Crystal; Space group; Case; Functional; Remark; Result; observed
rock-salt HfN; Fm-3m; -; r2SCAN meta-GGA; -; "near-Fermi-level density of states (DOS, window half-width ≈ 0.2 eV) 0.296 states/eV per atom; Fermi-surface average of vF 11.10 10⁵ m/s; GH 172.3 GPa; Hill-averaged Young's modulus 431.9 GPa; elastic modulus C11 633.2 GPa; elastic modulus C12 121.5 GPa"; shear modulus 174 GPa (rock salt), Young's modulus 498 GPa (rock salt, orientation average from single-crystal elastic constants), C11 679 GPa (rock salt), C12 119 GPa (rock salt)
β-silicon carbide; -; +1% biaxial strain parallel to (001), zero out-of-plane strain; HSE06@PBE; -; calculated electronic band gap 2.17 eV; unstrained SiC (3C, F-43m): band gap 2.3 eV (indirect)
YScB2N4; Cm; -; DFT-LDA; -; electron effective mass m* 0.77 mₑ; -
KAgI2; P-3m1; -; r2SCAN meta-GGA; -; volume 35.5 A^3/atom; -
Li4Tl3GaSe8; R3m; -; r2SCAN+D4; doubtful: it includes the strain energy of another functional's geometry; formation enthalpy -0.74 eV atom⁻¹; -
B2 ruthenium aluminide; -; pressure: 6 GPa; r2SCAN meta-GGA; -; "near-Fermi-level density of states (DOS, window half-width ≈ 0.2 eV) 0.730 states/eV per atom; Fermi-surface average of vF 5.989 10⁵ m/s; Tm 2944 K"; RuAl (Pm-3m) at ambient pressure: melting point 2000 °C, or 2273 K (approximate)
TlNaCl2; P4/mmm; -; DFT (PBEsol); -; electron effective mass m* 0.53 mₑ; -
PdCu5Sn2; Pm; uniaxial strain ∥ [100]: +1%, transverse dimensions constant; r2SCAN meta-GGA; -; "near-Fermi-level density of states (DOS, window half-width ≈ 0.2 eV) 0.290 states/eV per atom; strain energy Es 0.708 meV atom⁻¹; stress along the uniaxial loading direction (positive for tension) 1.709 GPa"; -
WRe3O12; Pmm2; -; rVV10; -; volume 12.6 A^3/atom; -
TaMnFe4; P-6m2; -; DFT (PBEsol); -; volume 12.1 A^3/atom; -
löllingite-type ruthenium diarsenide; -; -; r2SCAN meta-GGA; -; volume 16.9 A^3/atom; volume 16.61 Å³/atom (diffraction)
Li2ZrN2 (lithium zirconium nitride); P-3m1; -; DFT (PBE); -; static dielectric constant κ 39.8; -